LDA run on rhombohedral barium metatitanate, at 3 GPa finished: average volume per atom = 12 Å³ per atom [expt.: BaTiO3 (R3m) at ambient pressure: volume 12.83 Å³/atom (diffraction)]
PBE run on Fe5Co4Pt2Ni3 (P4mm), +3% uniaxial strain along [001], other dimensions held (remark: doubtful) finished: strain-induced change in total energy = 7.210 meV per atom
PET-OMat-S (machine-learned potential) run on rhombohedral HfN2Zr (R-3m, no. 166) finished: average volume per atom = 12 Å³ per atom
PBE+U run on EuNi4Cd4 (P63/mmc) finished: average volume per atom = 19 Å³ per atom
LDA run on Nb2WMo (P2/m), -2.4% biaxial strain in the (100) plane finished: average volume per atom = 16 Å³ per atom
PBE run on hexagonal N3Ta2V (P-6m2, no. 187) (remark: without LO-TO splitting) finished: highest phonon wavenumber at q = 0 (without LO–TO splitting) = 618 cm-1
PBE+D3(BJ) run on trigonal Se6Sn2V (P-3m1, no. 164) finished: E_form = -0.4 eV atom⁻¹
LDA run on tetragonal Co2InSn (P4mm, no. 99), at 4 GPa finished: magnetic moment = 0.4 μB/atom
PET-OMAD-S (machine-learned potential) run on orthorhombic Au2Br3Rb (Cmcm, no. 63) finished: E_form = -0.6 eV atom⁻¹
PBEsol run on BrGe2P, ultrathin sheet, +1% biaxial strain in its plane (remark: without LO-TO splitting) finished: highest phonon wavenumber at q = 0 (without LO–TO splitting) = 372 cm-1
PBEsol run on monoclinic AlGaO3, -2% biaxial strain in the (001) plane finished: longest center-to-vertex distance in the Al coordination polyhedron = 1.793 Å, strain perpendicular to the (001) plane = 1.299 %
PBEsol run on NbAg (P63/mmc) finished: mean density of states in a window of roughly ±0.2 eV centred on EF = 1.082 states/eV per atom, Fermi-surface average of vF = 2.464 10⁵ m/s
LAK run on monoclinic GePbSSe (Pm, no. 6) finished: computed bandgap energy = 0.6 eV
SevenNet-l3i5 (machine-learned potential) run on rhombohedral O6TiZn2Zr (R3, no. 146) finished: elastic stiffness constant C11 = 257.4 GPa, elastic stiffness constant C12 = 142.6 GPa, elastic stiffness constant C13 = 80.25 GPa, elastic stiffness constant C33 = 182.5 GPa, elastic stiffness constant C44 = 13.81 GPa
PBE run on trigonal Hg5PbSeTe5 (P3m1, no. 156) finished: mass density = 7.096 g/cm^3, avg. NN distance rNN = 2.868 Å, unit-cell parameter a = 4.661 Å, length of lattice vector c = 23.97 Å, ⟨d⟩ from the Hg site to its 4 NNs = 2.857 Å
GFN1-xTB (tight binding) run on GaAl2P2As (Imm2), +3% shear strain between [001] and [100] finished: lowest ω_opt(Γ) (< 0 if imaginary) = 82.49 cm-1